Simulation summary

Q: What does GW (G0W0@HSE06) give for neutral antisite gallium on the indium sublattice (Ga_In) in monoclinic ordered In0.25Ga0.25Al0.5N (C2/m) (supercell of 32 atoms)?
A: The calculated largest E$_g$ near the Fermi energy is 3.623 eV and the calculated HOMO-LUMO gap is 3.623 eV.

Task: estimate the GGA-PBEsol result for a vanadium-for-Ga substitution (site 2 of 2) in CaGa$_4$O$_7$ (No. 15) (1/8 substitution) (remark: doubtful).
Answer: calculated largest E$_g$ near the Fermi energy 2.771 eV

Task: estimate the r2SCAN+D3(BJ)-ATM result for Nb substituting for Sn in LiNbO3-type ZnSnO3 (R3c) (12.5% Nb).
Answer: calculated largest E$_g$ near the Fermi energy 2.252 eV and calculated HOMO-LUMO gap 0.000 eV
When undoped ZnSnO3 (R3c) is measured, the band gap is 3.4 eV.

Task: estimate the GW (G0W0@PBE) result for Hg substituting for Zn (site 3 of 4) in Zn8S7Se (P-4m2) (6.25% Hg).
Answer: calculated largest E$_g$ near the Fermi energy 2.610 eV and calculated HOMO-LUMO gap 2.610 eV

Task: estimate the DSH result for delafossite AgAlO$_2$ (No. 166).
Answer: calculated largest E$_g$ near the Fermi energy 3.287 eV and calculated HOMO-LUMO gap 3.287 eV
As measured, it has an optical gap of 3.6 eV (powder, diffuse reflectance).

Q: What does r2SCAN+D3(BJ) give for a neutral Te vacancy (site 3 of 3) in Cd7S3SeTe3 (R3m) (42-atom cell)?
A: The calculated largest E$_g$ near the Fermi energy is 0.583 eV and the calculated HOMO-LUMO gap is 0.583 eV.

Q: What does HSE06+D3(BJ) give for Hf substituting for La in La2SiBr2 (P-3m1) (1 in 18)?
A: The calculated largest E$_g$ near the Fermi energy is 0.534 eV and the calculated HOMO-LUMO gap is 0.000 eV.

Q: What does DSH give for ordered Ga$_{0.375}$Al$_{0.625}$As (No. 25)?
A: The calculated largest E$_g$ near the Fermi energy is 2.144 eV and the calculated HOMO-LUMO gap is 2.144 eV.